First-principles data

| formula | space group | system | functional | remark | result | lab value |
|---|---|---|---|---|---|---|
| Hf3S5Te | P31m | neutral Te vacancy, 54-atom cell | rVV10 | - | theoretical largest Eg near the Fermi energy 0.762 eV; theoretical electronic gap between occupied and empty levels 0.000 eV | - |
| nevskite (BiSe) | - | - | r2SCANh | - | theoretical largest Eg near the Fermi energy 0.356 eV; theoretical electronic gap between occupied and empty levels 0.356 eV | - |
| Ge3N4 | P31c | V substituting for Ge (site 2 of 2), 1 in 12 | HSE06 | doubtful | theoretical largest Eg near the Fermi energy 2.296 eV | - |
| MoWS₂Te₂ | - | ultrathin sheet | HSE06 | - | theoretical largest Eg near the Fermi energy 1.567 eV; theoretical electronic gap between occupied and empty levels 1.567 eV | - |
| CuSrO₆I | P312, no. 149 | - | HSE06 | doubtful: two programs disagree under PBEsol | theoretical largest Eg near the Fermi energy 2.698 eV; theoretical electronic gap between occupied and empty levels 2.698 eV | - |
| perovskite ZnGeO₃ | Pnma, no. 62 | Pb-for-Zn substitution, 1 out of 8 | r2SCAN+D3(BJ) | - | theoretical largest Eg near the Fermi energy 1.216 eV; theoretical electronic gap between occupied and empty levels 1.216 eV | - |
| ordered GeS₀.₂₅Se₀.₇₅ | Pm, no. 6 | I-for-S substitution (site 1 of 2), 1 out of 4 | HSE06 | - | theoretical largest Eg near the Fermi energy 1.068 eV; theoretical electronic gap between occupied and empty levels 0.000 eV | GeS0.25Se0.75 (alloy, Pnma): band gap 1.27 eV (nanostructure, diffuse reflectance) |
| Zn₂CaRb₂S₄ | C2/m, no. 12 | neutral S vacancy defect (3-fold site), simulation box of 36 atoms | GW (G0W0 from HSE06) | - | theoretical largest Eg near the Fermi energy 3.444 eV; theoretical electronic gap between occupied and empty levels 3.444 eV | - |
| Al₃GaIn₃P₇ | Imm2, no. 44 | neutral In-on-Al antisite (site 1 of 3), simulation box of 28 atoms | rev-vdW-DF2 | - | theoretical largest Eg near the Fermi energy 1.382 eV; theoretical electronic gap between occupied and empty levels 1.382 eV | - |
| BaAg2SiSTe3 | P1 | Bi substituting for Te (site 3 of 3), 8.33% Bi | HSE06 | doubtful | theoretical largest Eg near the Fermi energy 0.497 eV | - |
| AgRb₅O₂Te | P4/mmm, no. 123 | neutral Te-on-Ag antisite, simulation box of 36 atoms | DD-PBE0 | doubtful | theoretical largest Eg near the Fermi energy 2.254 eV | - |
| Ga₂Ag₂S₃Te | C2, no. 5 | Br-for-S substitution (site 1 of 2), 1 out of 12 | HSE06 | - | theoretical largest Eg near the Fermi energy 1.568 eV; theoretical electronic gap between occupied and empty levels 0.000 eV | - |
| Au₃Rb₂CsAs₂ | R3̄m, no. 166 | - | vdW-DF | - | theoretical largest Eg near the Fermi energy 1.416 eV; theoretical electronic gap between occupied and empty levels 1.416 eV | - |
| PtSi₃As₂ | P1, no. 1 | Ge-for-Si substitution (site 1 of 6), 1 out of 18 | HISS | doubtful: the cell isn't fully relaxed | theoretical largest Eg near the Fermi energy 1.078 eV; theoretical electronic gap between occupied and empty levels 1.078 eV | - |
| Cd₃PbSe₂Te₂ | Pm, no. 6 | neutral Te-on-Cd antisite (site 3 of 3), simulation box of 32 atoms | RS-DDH | - | theoretical largest Eg near the Fermi energy 1.659 eV; theoretical electronic gap between occupied and empty levels 1.659 eV | - |
| MoOCl₄ | I4, no. 79 | F-for-O substitution, 1 out of 4 | HSE06+D3(BJ) | doubtful: the run may have ended in a false, metastable or unconverged electronic or spin state | theoretical largest Eg near the Fermi energy 1.483 eV | - |
| SiSe₂ | P2₁/c, no. 14 | - | PBE0 | - | theoretical largest Eg near the Fermi energy 4.187 eV; theoretical electronic gap between occupied and empty levels 4.187 eV | SiSe2 (phase not stated): band gap 2.4 eV |
| tetradymite-type Sb₂SeTe₂ | - | Al-for-Sb substitution, 1 out of 14 | r2SCAN+rVV10 | - | theoretical largest Eg near the Fermi energy 0.521 eV; theoretical electronic gap between occupied and empty levels 0.521 eV | undoped Sb2SeTe2 (R-3m): band gap 0.34 eV (296 K, optical transmission) |
| PbLiBr₃ | P2₁/m, no. 11 | Cu-for-Pb substitution, 1 out of 6 | HSE06 | - | theoretical largest Eg near the Fermi energy 2.036 eV; theoretical electronic gap between occupied and empty levels 1.883 eV; M_tot per cell 1 Bohr magnetons; highest spin magnetic moment among all atomic sites 0.587 Bohr magnetons | - |
| PbGeP₂O₈ | C2/c, no. 15 | In-for-Ge substitution, 1 out of 4 | DD-RSH-CAM | - | theoretical largest Eg near the Fermi energy 5.800 eV; theoretical electronic gap between occupied and empty levels 1.408 eV; M_tot per cell 1 Bohr magnetons; highest spin magnetic moment among all atomic sites 0.213 Bohr magnetons | - |
| Al₂GaInS₆ | C2/c, no. 15 | neutral S vacancy defect (next to 1 Al, 1 Ga and 1 In), simulation box of 40 atoms | HSEsol | - | theoretical largest Eg near the Fermi energy 2.523 eV; theoretical electronic gap between occupied and empty levels 2.523 eV | - |
| BaHgSe2 | Pmc21 | Cd substituting for Hg (3-fold site), 12.5% Cd | r2SCAN | - | theoretical largest Eg near the Fermi energy 1.215 eV; theoretical electronic gap between occupied and empty levels 1.215 eV | undoped BaHgSe2 (Pmc21): band gap 1.56 eV (optical diffuse reflectance spectroscopy) |
| Cu3PSSe3 | Cm | Te substituting for Se (site 1 of 2), 1 in 12 | HSE06 | - | theoretical largest Eg near the Fermi energy 1.386 eV; theoretical electronic gap between occupied and empty levels 1.386 eV | - |
| PtSSe | - | Sb substituting for Se (site 2 of 3) in a sheet, 1 in 9 | PBEsol | - | theoretical largest Eg near the Fermi energy 0.904 eV; theoretical electronic gap between occupied and empty levels 0.000 eV | - |